{"formula": "zinc-blende lithium fluoride", "xc": "DFT-r2SCAN", "density [g/cm³]": 2.195, "mean distance to the nearest neighbour [Å]": 1.854, "lattice constant a [Å]": 4.282, "shortest distance from Li to another atom [Å]": 1.854, "experimental value": "LiF (Fm-3m): density 2.63 g/cm³ (given as specific gravity)"}
{"formula": "ZnGd2SrSe5", "sg": "I4/mcm, #140", "xc": "PBE+U", "calculated gap between filled and empty bands at the mesh's k-points, which can be wider than the band gap (0 if under 0.1 eV) [eV]": 0.56}
{"formula": "PtLi2O2", "sg": "Immm, #71", "xc": "DFT-r2SCAN", "volume [Å³ per atom]": 10}
{"formula": "chalcopyrite zinc tin diphosphide", "xc": "WC", "volume [Å³ per atom]": 22}
{"formula": "ZnCdMg2O4", "sg": "Pm, #6", "xc": "DFT-PBE", "remark": "without LO-TO splitting", "highest zone-center phonon frequency [cm⁻¹]": 567}
{"formula": "CoPdPt2Ge2Si2", "sg": "I4mm", "case": "+1% biaxial strain in the (001) plane", "xc": "DFT-PBEsol", "lattice constant a [Å]": 4.824, "lattice constant c [Å]": 9.838, "density [g/cm³]": 10.98, "mean distance to the nearest neighbour [Å]": 2.402, "shortest distance from Co to its first shell of neighbours [Å]": 2.281, "longest distance from Co to its first shell of neighbours [Å]": 2.532}
{"formula": "hexagonal boron nitride", "xc": "GW (G₀W₀@PBE)", "calculated smallest direct gap [eV]": 4.963, "experimental value": "BN (hexagonal (layered), P63/mmc): smallest direct gap 6.42 eV (film, 300 K, photocurrent excitation spectroscopy)"}
{"formula": "Sr2H2ClBr", "sg": "P4mm, #99", "xc": "AM05", "mean electron effective mass [electron masses]": 0.55}
{"formula": "Al2Pt4NbTi", "sg": "P4/mmm, #123", "xc": "DFT-PBE", "formation energy [eV per atom]": -0.8}
{"formula": "TiSrO2Se", "sg": "Pmm2, #25", "xc": "PBEsol+U", "hole mass (harmonic mean over directions) [m_e]": 0.336}
{"formula": "CoCu", "sg": "P3m1, #156", "xc": "DFT-PBE", "volume [Å³ per atom]": 11}
{"formula": "NbFeSn2O6", "sg": "Pmm2, #25", "xc": "rev-vdW-DF2", "net magnetic moment [μB per atom]": 0.5}
{"formula": "barium dioxide (BaO2)", "sg": "Fm-3m, #225", "xc": "DFT-HSE06", "calculated band gap [eV]": 0.0}
{"formula": "niobium monophosphide (NbP)", "sg": "I41md, #109", "case": "+0.5% biaxial strain in the (001) plane", "xc": "DFT-r2SCAN", "calculated band gap [eV]": 0.0, "experimental value": "unstrained NbP (I41md): band gap 0 eV (a metal, no gap)"}
{"formula": "SrCo2O3", "sg": "Cmmm", "case": "no spin", "xc": "DFT-PBE", "volume [Å³ per atom]": 13}
{"formula": "Al2TlKCl8", "sg": "Cmmm, #65", "xc": "DFT-PBEsol", "calculated band gap [eV]": 3.7}
{"formula": "rhombohedral diantimony triselenide", "xc": "PBE+D3(BJ)", "volume [Å³ per atom]": 26, "experimental value": "Sb2Se3 (Pnma): volume 26.92 Å³/atom (diffraction)"}
{"formula": "Hf2YKO6", "sg": "Amm2, #38", "xc": "mBJ", "hole mass (harmonic mean over directions) [m_e]": 1.971}
{"formula": "PtZn3SiS2", "sg": "R-3m", "xc": "PET-OMat-S (machine-learned potential)", "lowest optical phonon at the zone centre (negative if imaginary) [cm⁻¹]": -127.4}
{"formula": "wurtzite SiGe", "xc": "DFT-r2SCAN", "longitudinal speed of sound in a polycrystal [km/s]": 6.576, "transverse speed of sound in a polycrystal [km/s]": 4.033, "elastic Debye temperature [K]": 478.2}
{"formula": "SrGa2", "sg": "P6/mmm", "xc": "PET-OMAD-S (machine-learned potential)", "lowest optical phonon at the zone centre (negative if imaginary) [cm⁻¹]": 80.76}
{"formula": "4H-carborundum", "xc": "PBE+D3(BJ)", "calculated band gap [eV]": 2.2, "experimental value": "band gap 3.26 eV (4H, below 5 K)"}
{"formula": "Al4P2AsSb", "sg": "Pmm2", "case": "+2% uniaxial strain along [010], other dimensions held", "xc": "DFT-PBEsol", "energy relative to the unstrained cell [meV/atom]": 3.629, "uniaxial stress, positive in tension [GPa]": 2.554}
{"formula": "In2SbAs", "sg": "P-4m2, #115", "xc": "DFT-PBE", "lattice constant a [Å]": 4.540, "lattice constant c [Å]": 6.408, "density [g/cm³]": 5.360, "mean distance to the nearest neighbour [Å]": 2.749, "shortest distance from Sb to its first shell of neighbours [Å]": 2.840, "longest distance from Sb to its first shell of neighbours [Å]": 2.840}
{"formula": "MoW2Nb3", "sg": "P3m1, #156", "case": "+1.6% uniaxial strain along [11-20], other dimensions held", "xc": "optB88-vdW", "density of states within about 0.2 eV of the Fermi level [states/eV per atom]": 0.634, "energy relative to the unstrained cell [meV/atom]": 4.417, "uniaxial stress, positive in tension [GPa]": 4.899}
{"formula": "Mg2TiSiO6", "sg": "R3", "case": "-3% uniaxial strain along [1-100], other dimensions held", "xc": "DFT-PBE", "calculated smallest direct gap [eV]": 3.484}
{"formula": "yttrium hafnate pyrochlore", "case": "+0.5% uniaxial strain along [110]", "xc": "DFT-PBE", "energy relative to the unstrained cell [meV/atom]": 0.204, "uniaxial stress, positive in tension [GPa]": 1.166}
{"formula": "CdGeSe2", "sg": "I4/mcm", "xc": "r2SCAN+rVV10", "calculated band gap [eV]": 0.0}
{"formula": "Ti2Nb2CN3", "sg": "Cmmm, #65", "case": "-0.75% uniaxial strain along [001]", "xc": "PET-OMat-S (machine-learned potential)", "volume [Å³ per atom]": 11}
{"formula": "In3PAsSb", "sg": "Cm, #8", "case": "+1.5% uniaxial strain along [100]", "xc": "SevenNet-0 (machine-learned potential)", "energy relative to the unstrained cell [meV/atom]": 0.982, "uniaxial stress, positive in tension [GPa]": 0.688}
{"formula": "MoSeTe", "sg": "P-3m1, #164", "case": "+1.2% biaxial strain in the (0001) plane", "xc": "rev-vdW-DF2", "mean electron effective mass [electron masses]": 0.60}
{"formula": "GaAl5As4Sb2", "sg": "P1, #1", "case": "+2% biaxial strain in the (100) plane", "xc": "CHGNet 0.3.0 (machine-learned potential)", "energy relative to the unstrained cell [meV/atom]": 3.026, "mean in-plane stress, positive in tension [GPa]": 0.987}